{"compound": "Sr4Zn2As2BiSb", "space_group": "Cm", "method": "GGA-PBEsol", "formation energy [eV per atom]": -0.86}
{"compound": "Cu6Zn", "space_group": "R-3", "system": "Hg substituting for Zn, 1 in 4", "method": "HSE", "near-Fermi-level density of states (DOS, window half-width ≈ 0.4 eV) [states/eV per atom]": 0.234}
{"compound": "AlInSe3", "system": "As atom occupying a Se lattice site (next to 3 Al) in a sheet, 4.76% As doping", "method": "HSE", "remark": "doubtful: a missing or small moment may come from starting with too little spin, or none", "calculated widest gap in the density of states around E_F [eV]": 2.327, "total magnetization of the cell [μB]": 0.000, "largest local magnetic moment (spin contribution) [μB]": 0.000}
{"compound": "Cu3Au2", "space_group": "R-3m", "system": "(0001)-oriented surface, film thickness 7.1 Å", "method": "r²SCAN", "E_surf [J/m²]": 1.32, "expt.": "Cu0.6Au0.4 (alloy): mean surface energy 0.93 J/m² (1123 K)"}
{"compound": "CsHPtF6", "space_group": "C2", "system": "neutral native F interstitial, 36-atom cell, μ_i = μ_i(pure element)", "method": "r²SCAN", "ΔE_f [eV]": -0.93}
{"compound": "Ga6AgLa", "space_group": "P4/mmm", "system": "neutral La vacancy defect, supercell of 32 atoms", "method": "r²SCAN", "near-Fermi-level density of states (DOS, window half-width ≈ 0.4 eV) [states/eV per atom]": 0.295}
{"compound": "Hg3SnSe4", "space_group": "I-42m", "system": "In atom occupying a Hg lattice site (site 2 of 2), 1 of 12 replaced", "method": "HSE", "substitutional energy [eV]": 0.01}
{"compound": "CaO2", "space_group": "Pna21", "method": "HSE", "lattice parameter along the a axis [angstrom]": 7.098, "unit cell dimension b [angstrom]": 3.600, "c-axis lattice parameter [angstrom]": 5.899, "density [g/cm3]": 3.176, "mean NN distance [angstrom]": 1.776, "closest atom–atom distance [angstrom]": 1.476, "expt.": "a = 7.103, b = 3.594, c = 5.926 Å (synchrotron powder X-ray diffraction, on the paper's own axes); CaO2 (I4/mmm): density 3.23 g/cm³"}
{"compound": "MoHf2Ba3O9", "space_group": "P-3m1", "method": "PBEsol+DMFT", "largest screened d-shell local moment in the paramagnetic phase [μB]": 1.738, "max. instantaneous d moment [μB]": 2.122}
{"compound": "La4PdZn", "space_group": "P4/mcc", "system": "(101) surface, 9.3 Å film", "method": "WC", "work function [eV]": 2.12}
{"compound": "Zr2InAl", "space_group": "P4/mmm", "system": "(110) surface, 6.5 Å film", "method": "r²SCAN", "E_surf [J/m²]": 1.49}
{"compound": "Hg4Se3S", "space_group": "Pm", "method": "PET-OMat-S+D3(BJ) (machine-learned potential)", "max. Γ phonon freq. (computed cell) [cm⁻¹]": 298.2}
{"compound": "YSi2 (yttrium disilicide)", "space_group": "P6/mmm", "system": "Ca atom occupying an Y lattice site, 1 of 8 replaced", "method": "MS-B86bl", "near-Fermi-level density of states (DOS, window half-width ≈ 0.4 eV) [states/eV per atom]": 0.520}
{"compound": "Mg2SiO4 (magnesium orthosilicate)", "space_group": "Cmc21", "system": "Nb atom occupying a Mg lattice site (4-fold site), 1 of 12 replaced", "method": "r2SCAN+rVV10", "remark": "doubtful: it includes the strain energy of another functional's geometry", "substitutional energy [eV]": 5.55}
{"compound": "Zn4NbTi", "space_group": "F-43m", "method": "MS2", "near-Fermi-level density of states (DOS, window half-width ≈ 0.4 eV) [states/eV per atom]": 0.966}
{"compound": "SnAg2Ca", "space_group": "Pmmn", "system": "(100)-oriented surface, film thickness 12.2 Å", "method": "LDA", "near-Fermi-level density of states (DOS, window half-width ≈ 0.2 eV) [states/eV per atom]": 0.386}
{"compound": "Al5Ni2Co2Ru", "space_group": "Amm2", "system": "(010)-oriented surface, film thickness 6.0 Å", "method": "GGA-PBEsol", "work function [eV]": 4.89}
{"compound": "In2PAs", "space_group": "P3m1", "system": "neutral As vacancy (site 3 of 4), 48-atom cell, from the pure elements", "method": "TM", "remark": "doubtful: it includes the strain energy of another functional's geometry", "ΔE_f [eV]": 2.53}
{"compound": "Al2InSc3N6", "space_group": "Cm", "system": "neutral antisite Al on the Sc sublattice (site 3 of 3), 36-atom cell, μ_i = μ_i(pure element)", "method": "PET-OMat-S (machine-learned potential)", "ΔE_f [eV]": 1.93}
{"compound": "ZrCl2Br2", "space_group": "P2/c", "method": "PET-MAD-S 1.6+D3(BJ) (machine-learned potential)", "formation energy [eV per atom]": -2.00}
{"compound": "Sn4Cu4Pd3Ni5", "space_group": "Pmmm", "method": "HSEsol+SOC", "near-Fermi-level density of states (DOS, window half-width ≈ 0.4 eV) [states/eV per atom]": 0.379, "ΔE_mix vs. Pmmm Pd2CuSn and Pmmm Ni2CuSn [meV atom⁻¹]": 24.21}
{"compound": "AsS (arsenic monosulfide)", "space_group": "C2/m", "method": "r2SCAN+D3(BJ)", "remark": "doubtful: it relaxed to a cell whose proportions differ from the given one's by over 8%", "near-Fermi-level density of states (DOS, window half-width ≈ 0.4 eV) [states/eV per atom]": 0.039}
{"compound": "Ta2Cu3O8", "space_group": "P-1", "method": "r²SCAN", "remark": "not the ground state", "formation energy [eV per atom]": -1.98}
{"compound": "La6P5S", "space_group": "C2/m", "system": "neutral La vacancy defect (site 2 of 2), supercell of 36 atoms", "method": "HSE", "near-Fermi-level density of states (DOS, window half-width ≈ 0.4 eV) [states/eV per atom]": 0.080}